Computed values

PtRuNi2Si2Ge2 (P1, triclinic), 2 + 2 superlattice by PBE → theoretical band gap 0.00 eV
CuAu-ordered Ga2AsP (P-4m2, tetragonal), 1 + 1 superlattice by GLLB-SC → theoretical band gap 1.88 eV; vs measured: Ga2AsP (alloy, F-43m): band gap = 2.0 eV (300 K)
RbNaH2O2 (Pm) by PBEsol+D3(BJ) → theoretical band gap 2.69 eV
ZnTiCSe (Pmm2, orthorhombic) by r2SCAN → theoretical band gap 0.00 eV
WVN2 (Pmma, orthorhombic) by PBE → theoretical band gap 0.00 eV
Ge2SeS (Pmc21, orthorhombic) by GW (G₀W₀@PBE) → theoretical band gap 1.21 eV; vs measured: Ge2SeS (alloy, Pnma): band gap = 1.38 eV (polarised absorption and photoreflectance)
WSe2, sheet, two layers, turned 180°, Se over W by HSE06@PBE → theoretical band gap 1.86 eV
GeBi2SeTe3, sheet, two layers, turned 180°, Se over Bi by LDA → theoretical band gap 0.00 eV
Bi2ScAlO6 (R3m), 1 + 1 superlattice by GW (G₀W₀@PBE) → theoretical band gap 3.38 eV
MgSiN2 (P3m1, trigonal) by PBEsol → theoretical band gap 1.53 eV; vs measured: MgSiN2 (wurtzite-type superstructure, orthorhombic, Pna21): band gap = 5.6 eV (powder, X-ray absorption and emission spectroscopy)
antifluorite Mg2Ge (Fm-3m) by MS2 → theoretical band gap 0.25 eV; vs measured: band gap = 0.54 eV (antifluorite, 298 K)
In2AlGaN4 (Pm), 2 + 2 superlattice by PBEsol → theoretical band gap 0.85 eV
WS2, 2D sheet, two layers, turned 180°, S over S by PBE+D3(BJ) → theoretical band gap 1.66 eV
ZrTiN2 (P4/mmm), 3 + 3 superlattice by PBE → theoretical band gap 0.00 eV
BaSrHfZrO6 (P4/mmm, tetragonal), 2 + 2 superlattice by HSE06@PBE → theoretical band gap 5.24 eV
MoS2, 2D sheet, two layers, turned 180°, S over Mo by rSCAN → theoretical band gap 1.33 eV
B2AsSb (R3m, rhombohedral) by HSE06 → theoretical band gap 1.29 eV
BaSrZrSnO6 (P4/mmm, tetragonal), 2 + 2 superlattice by HSE06@PBE → theoretical band gap 3.67 eV
TaNb5C6 (P-62m, hexagonal) by r2SCAN → theoretical band gap 0.00 eV
FeTeS (Pmn21, orthorhombic) by mBJ → theoretical band gap 0.70 eV
CdHg2Se3 (C2, monoclinic) by PBEsol → theoretical band gap 0.59 eV
BiSbSTe2, 2D sheet, two layers, parallel, Te over S by HSE06 → theoretical band gap 0.72 eV
Al2InGaP2As2 (P3m1, trigonal), 3 + 3 superlattice by PBE → theoretical band gap 0.75 eV
IrPtNi2GeSi3 (Pm, monoclinic), 2 + 2 superlattice by PBEsol → theoretical band gap 0.00 eV